Formula	Space group	Case	experiment	Theory	Remark	Result
Ta3Ru	No. 129	-	-	r²SCAN	-	enthalpy of formation -0.30 eV/atom
Ba2SrIn2Se6 (201)	No. 12	-	-	r2SCAN+rVV10	-	E_surf 0.31 J/m²
Lu4Sn3O12	No. 2	-	-	r²SCAN	-	net magnetization 0.00 Bohr magnetons per atom
HgZn15Si16N32	No. 1	-	-	r2SCANh	-	D_calc 5.22 g/cm3
Sr24TcSi7O8	No. 6	-	-	r2SCAN+rVV10	-	atomic volume 25.3 Å^3/atom
Cu2SiSe2S	No. 9	-	-	r²SCAN	-	atomic volume 19.4 Å^3/atom
thorium ditelluride	No. 164	-	-	HSE06	-	calculated smallest direct band-gap energy Eg,dir 2.29 eV; bandgap calculated with spin–orbit coupling (SOC) 1.81 eV
hafnium(IV) oxide (211)	No. 61	-	-	r²SCAN	-	E_surf 1.32 J/m²
LuCuMg3S5	Cmcm	-	-	r²SCAN	-	atomic volume 18.0 Å^3/atom
NiRuSi2	No. 4	As at infinite dilution	-	r²SCAN	-	dissolution energy of arsenic 0.79 eV; solution enthalpy ΔH_sol of As at the solid solubility limit 1.06 eV; As-induced volume change per dopant atom 3.1 Å3; excess of the dissolution enthalpy at saturation over its element-referenced value 0.27 eV
LuCo2Sn	No. 225	-	-	r²SCAN	-	net magnetization 0.00 Bohr magnetons per atom
Li3YPt2In2	No. 115	-	-	PBEsol	-	enthalpy of formation -0.65 eV/atom
ScTiCo2Si2	No. 31	-	-	r²SCAN	-	max. atomic moment 0.92 μ_B; magnetisation μ0M 0.00 T; modulus of the electron spin polarization P(EF) 0.00 %; energy of the lowest non-ferromagnetic order relative to the ferromagnetic state -24 meV per magnetic atom
KIr2Sb2	No. 129	-	-	r2SCAN+rVV10	-	atomic volume 21.9 Å^3/atom
OsTeS (110)	No. 198	-	-	r2SCAN+rVV10	-	E_surf 1.58 J/m²
potassium tetraoxotechnetate(VII)	No. 60	-	-	r2SCAN+rVV10	-	net magnetization 0.00 Bohr magnetons per atom
Mg2PBr	No. 33	-	-	r²SCAN	-	enthalpy of formation -0.99 eV/atom
Ag2GeS3	Cc	-	Ag2GeS3 (Cmc21): band gap = 1.98 eV (optical absorption edge)	HSE06	-	calculated bandgap energy 1.57 eV
ZrSnO3 (0001)	No. 148	-	-	r²SCAN	-	E_surf 0.03 J/m²
Ga4O5F2	No. 12	-	-	rev-vdW-DF2	-	calculated smallest direct band-gap energy Eg,dir 2.58 eV
CaMg3Te4	No. 166	-	-	r²SCAN	-	enthalpy of formation -1.22 eV/atom
CdGeI4	No. 164	-	-	r2SCAN+rVV10	-	D_calc 5.37 g/cm3; formation energy with respect to competing phases 0 meV atom⁻¹; cohesive energy of the solid 2.38 eV/atom
RbSr3Cu11CoO16	C2/m	-	-	HSE06	-	net magnetization 0.22 Bohr magnetons per atom
KLaHf2S6	No. 26	-	-	r2SCAN+rVV10	-	ionisation energy of a hydrogen-like donor 14.6 meV; orbit radius of a donor electron in the hydrogenic model 15.1 Å; static dielectric constant for point-charge screening 31.8
Zr3Au4Sn4	I-42m	-	-	HSE06	-	calculated smallest direct band-gap energy Eg,dir 1.16 eV; bandgap calculated with spin–orbit coupling (SOC) 0.59 eV
TaV2O6 (210)	No. 136	-	-	r²SCAN	-	E_surf 1.09 J/m²
YGaF6 (2-1-16)	No. 148	-	-	r2SCAN+rVV10	perhaps lowered by a distortion	E_surf 0.77 J/m²
RbCdAs	No. 194	-	-	HSE06	-	calculated bandgap energy 0.41 eV
Ac2Mo3O12	C2/c	-	-	r²SCAN	-	atomic volume 16.3 Å^3/atom
Hg4B6O13	No. 217	-	-	r²SCAN	-	enthalpy of formation -1.77 eV/atom
hexagonal perovskite barium nickel trioxide (10-10)	-	slab: large	-	the study of adsorption in HSE06 (starting from r2SCAN's structures)	-	ΔE_ads(OH) at the HSE06 level 1.85 eV
rubidium tin tribromide	No. 62	-	-	HSE06	-	enthalpy of formation -1.27 eV/atom